Calculated properties

DFT-PBE predicts that MnCoAs [P4/nmm] has a largest atomic moment of 3.12 μB, a magnetisation of 0.00 T, a size of the spin polarisation at Fermi level of 0.0 % and a lead of parallel spins over the best other order of -9.4 meV per magnetic atom.
r²SCAN+U predicts that Y5Mo2O12 [C2/m] (remark: the magnetic order is undecided) has a largest atomic moment of 0.23 μB, a magnetisation of 0.05 T and a lead of parallel spins over the best other order of 0.0 meV per magnetic atom.
DFT-r2SCAN predicts that L21 MnRh2Si has a largest atomic moment of 3.82 μB, a magnetisation of 1.11 T, a size of the spin polarisation at Fermi level of 85 % and a lead of parallel spins over the best other order of 96.1 meV per magnetic atom.
DFT-r2SCAN gives Mn3Mg2Li6O8 [C2] a largest atomic moment of 3.84 μB, a magnetisation of 0.00 T and a lead of parallel spins over the best other order of -159 meV per magnetic atom.
DFT-r2SCAN gives Sm3MgC [Pm-3m] (remark: 4f moments left out) a largest atomic moment of 0.21 μB, a magnetisation of 0.09 T and a size of the spin polarisation at Fermi level of 16 %.
DFT-r2SCAN predicts that GdHTe [P63/mmc] has a largest atomic moment of 6.91 μB, a magnetisation of 0.00 T and a lead of parallel spins over the best other order of -10 meV per magnetic atom.
r²SCAN+rVV10 gives MnPS3 [C2/m] a largest atomic moment of 4.33 μB, a magnetisation of 0.00 T and a lead of parallel spins over the best other order of -59 meV per magnetic atom. Experiment gives it an ordered moment of 4.43 μB (monoclinic layered, antiferromagnetic, for Mn, neutron powder diffraction).
r²SCAN+rVV10 gives cubic MnRbF3 a largest atomic moment of 4.20 μB, a magnetisation of 0.00 T and a lead of parallel spins over the best other order of -49 meV per magnetic atom.
r²SCAN+U gives NiBiNa4O6 [C2] (remark: the magnetic order is undecided) a largest atomic moment of 1.08 μB, a magnetisation of 0.08 T and a lead of parallel spins over the best other order of 0.0 meV per magnetic atom.
r²SCAN+U predicts that Fe4ZnBa4O11 [I-4] has a largest atomic moment of 3.69 μB, a magnetisation of 0.00 T and a lead of parallel spins over the best other order of -143.6 meV per magnetic atom.
DFT-r2SCAN gives CoYN2 [P4/mmm] (remark: the magnetic order is undecided) a largest atomic moment of 1.49 μB, a magnetisation of 0.00 T, a size of the spin polarisation at Fermi level of 0.0 % and a lead of parallel spins over the best other order of -1.4 meV per magnetic atom.
DFT-r2SCAN predicts that Ca6CoP4 [P63mc] has a largest atomic moment of 1.61 μB, a magnetisation of 0.05 T, a size of the spin polarisation at Fermi level of 21 % and a lead of parallel spins over the best other order of 7 meV per magnetic atom.
DFT-r2SCAN gives Ni2O5P [I41/amd] a largest atomic moment of 1.40 μB, a magnetisation of 0.00 T, a size of the spin polarisation at Fermi level of 0.0 % and a lead of parallel spins over the best other order of -6 meV per magnetic atom.
DFT-r2SCAN gives Ru3CoY2 [R-3m] a largest atomic moment of 1.60 μB, a magnetisation of 0.09 T, a size of the spin polarisation at Fermi level of 29 % and a lead of parallel spins over the best other order of 29 meV per magnetic atom.
r²SCAN+U predicts that Cr2O5 [C2/c] has a largest atomic moment of 1.74 μB, a magnetisation of 0.00 T, a size of the spin polarisation at Fermi level of 0.0 % and a lead of parallel spins over the best other order of -5.3 meV per magnetic atom.
DFT-r2SCAN predicts that FeCoP2 [Pmc21] has a largest atomic moment of 0.91 μB and a magnetisation of 0.26 T.